Simulation summary

| Crystal | Space group | System | lab value | Theory | Remark | Cell volume per atom [Å3/atom] |
|---|---|---|---|---|---|---|
| Co2PtSi6 | Immm, orthorhombic | - | - | SevenNet-l3i5 (machine-learned potential) | - | 14 |
| Co11Pd3 | P3m1, trigonal | - | - | MACE-MPA-0 (machine-learned potential) | - | 12 |
| wurtzite GaN | P63mc | -3% biaxial strain in the (11-20) plane | unstrained GaN (P63mc): volume = 11.52 Å³/atom (diffraction) | GFN1-xTB (tight binding) | - | 12 |
| hcp Sc | P63/mmc | - | volume = 24.97 Å³/atom (diffraction) | MACE-MPA-0 (machine-learned potential) | - | 24 |
| TaVSe5 | I4mm, tetragonal | - | - | DFT (PBEsol) | doubtful | 36 |
| W3O8 | Cmmm, orthorhombic | biaxial ε_∥ = +1.5%, (001) plane | - | CHGNet 0.3.0 (machine-learned potential) | - | 13 |
| TiCoGa5 | P4/mmm, tetragonal | -1% strain applied along the [001] axis | - | PET-OMAD-S (machine-learned potential) | - | 15 |
| Pb2FeTaO6 | Fm-3m | +1% uniaxial strain along [111] | - | r2SCAN meta-GGA | not the ground state | 13 |
| Y2Sc3N5 | C2/m, monoclinic | +1.6% strain applied along the [100] axis | - | MACE-MPA-0 (machine-learned potential) | - | 13 |
| YNi2B2C | I4/mmm | at 15 GPa | - | r2SCAN meta-GGA | - | 10 |
| Sc2InN3 | C2/m, monoclinic | -1.5% strain applied along the [001] axis | - | PET-OMat-S (machine-learned potential) | - | 12 |
| YGa2N3 | P3m1 | - | - | DFT-LDA | - | 13 |